Calculated properties

At the DFT-PBEsol level, Lu2Pd2Pb(100) (space group P4/mbm, #127) (thickness t = 11.5 Å) shows a work function of 3.32 eV. At the DFT-r2SCAN level, a thin film exposing the (001) face of CoAl5 (~13 Å slab cut parallel to {111} of the cubic parent structure, with In occupying the outermost Al sites) shows a work function of 4.04 eV. At the DFT-PBE level, Ta2AsP(100) (space group Imm2, #44) (thickness t = 5.1 Å) shows a work function of 4.67 eV. According to DFT-r2SCAN, Nb5Te4(001) (space group I4/m, #87) (thickness t = 3.6 Å) has a work function of 4.09 eV. According to DFT-r2SCAN, the (11-20) surface of Sn2SSe (space group R-3m) (6.2 Å film) has a work function of 4.13 eV. At the DFT-PBEsol level, Sc4AlGaN6(010) (space group C2/m, #12) (thickness t = 4.6 Å) shows a work function of 3.23 eV. At the DFT-PBEsol level, FeRu(001) (space group Fd-3m, #227) (thickness t = 3.7 Å) (remark: not the ground state) shows a work function of 4.71 eV. At the DFT-r2SCAN level, the (001) surface of Ni3Sn2Sb2 (space group C2/m) (10.1 Å film) shows a work function of 4.27 eV. According to DFT-r2SCAN, the (010) surface of YTaSi2 (space group Pmc21) (10.6 Å film) has a work function of 3.23 eV. According to r2SCAN+rVV10, a 2D slab of GeBi2Se4 (space group R3m, #160) (2-layer) (remark: doubtful: the k-mesh, or the interpolation on it, may be too coarse) has a work function of 4.62 eV. According to DFT-PBE, delafossite silver indium oxide(10-10) (thickness t = 3.9 Å) has a work function of 5.67 eV. According to DFT-PBEsol, NbTa(100) (space group Cmmm, #65) (thickness t = 6.5 Å) has a work function of 3.79 eV. In the lab, TaSi2 (P6222) shows a work function of 4.71 eV (298 K). According to revPBE, tantalum disilicide(001) (space group I4/mmm, #139) (thickness t = 8.2 Å) has a work function of 4.20 eV. In the lab, CoSi (P213) shows a work function of 4.87 eV (polycrystal). At the DFT-PBE level, the (110) surface of CsCl-type CoSi (space group Pm-3m) (11.8 Å film) shows a work function of 4.83 eV. According to DFT-PBE, the (010) surface of LiMg2Sn (space group Cm) (5.0 Å film) has a work function of 3.48 eV. At the r2SCAN+D3(BJ) level, a 2D slab of AgBiPCl (space group R3m, #160) (2-layer) (remark: doubtful) shows a work function of 3.43 eV. At the DFT-PBEsol level, a (001) film of VNi2 (about 8 Å thick) shows a work function of 5.01 eV. At the DFT-PBEsol level, Pt2GeSi(100) (space group Pmn21, #31) (thickness t = 7.3 Å) shows a work function of 4.88 eV. Measurements on VO2 (P21/c) find a work function of 4.81 eV. According to DFT (LDA), rutile vanadium dioxide(100) (space group P42/mnm, #136) (thickness t = 9.1 Å) has a work function of 5.85 eV. According to DFT-PBEsol, a thin film exposing the (001) face of ZrSb (about 8 Å thick, with gallium in place of the outermost antimony) has a work function of 3.66 eV. According to vdW-DF2, a thin film exposing the (0001) face of nickel (about 10 Å thick, with cobalt in place of the outermost nickel) has a work function of 4.96 eV. In the lab, the (111) surface of Fe (Im-3m) shows a work function of 4.81 eV ((111) face). At the DFT-PBEsol level, the (111) surface of bcc Fe (space group Im-3m) (4.1 Å film) shows a work function of 3.57 eV. At the DFT-PBE level, alpha-strontium disilicide(001) (thickness t = 8.1 Å) shows a work function of 3.20 eV. At the DFT-PBE level, D022 vanadium trialuminide(100) (thickness t = 5.7 Å) shows a work function of 4.41 eV. At the DFT (LDA) level, a Cl_{S} center in a sheet of HfSnS2Se2 (8.33% Cl doping) shows a work function of 5.97 eV. When the (001) surface of Au (Fm-3m) is measured, the work function is 5.47 eV (fcc, single crystal, (001) face). According to rSCAN, the (001) surface of Au (space group Fm-3m) (10.3 Å film) has a work function of 5.11 eV. As measured, In (tetragonal, I4/mmm) has a work function of 4.12 eV. According to DFT-PBEsol, indium(101) (space group I4/mmm, #139) (thickness t = 12.9 Å) has a work function of 3.80 eV. At the DFT-r2SCAN level, GdRuPdSi2(100) (space group I-4m2, #119) (thickness t = 8.2 Å) shows a work function of 4.06 eV. At the DFT-PBEsol level, WC-type zirconium monosulfide(11-20) (space group P-6m2, #187) (thickness t = 8.6 Å) shows a work function of 3.56 eV. At the RPBE level, the (110) surface of delta-TiH2 (space group Fm-3m) (9.3 Å film) shows a work function of 2.51 eV. According to optB88-vdW, the (111) surface of W3Ni (space group Pm-3m) (4.5 Å film) has a work function of 4.93 eV. According to DFT (LDA), a sheet of 3R-NbS2 (space group R3m) (2 layers) has a work function of 6.37 eV.